## Ba2 Bi1 O6 Ta1 in Pmm2, orthorhombic
HSE06@PBE results
calculated band gap: 3.04 eV
experiment: Ba2 Bi1 O6 Ta1 (R-3): band gap 3.2 eV (film, 40 nm, optical absorption)

## Zn2SeTe in Pm
LAK results
calculated band gap: 1.88 eV
experiment: ZnSe0.5Te0.5 (alloy, F-43m): band gap 2.3 eV